compound & space group & theory & V/N [Å³/atom] & expt. \\
\hline
Ti3Nb2Ge3 & P63/mcm & r2SCAN & 16.8 & - \\
CaGa3 & Pm-3m & r2SCAN & 19.7 & - \\
AlMn$_6$ScGe$_5$ & P$\bar{6}$m2 & r2SCAN & 14.6 & - \\
AlNi$_3$O$_6$ & P$\bar{3}$m1 & r2SCAN & 9.8 & - \\
CuPS$_3$ & P4$_2$/mnm & r2SCAN+rVV10 & 20.4 & - \\
Ni7O8 & Fm-3m & r2SCAN & 9.4 & - \\
TiMgLa$_2$O$_6$ & P2$_1$/c & r2SCAN & 12.2 & volume 12.10 Å³/atom (diffraction) \\
Cu$_2$Al$_6$O$_{17}$B$_4$ & Cm & r2SCAN & 10.9 & - \\
RbNa2AuO2 & Pnnm & r2SCAN & 18.7 & volume 18.90 Å³/atom (diffraction) \\
VGaMgO₄ & Imma & r2SCAN+U & 10.6 & - \\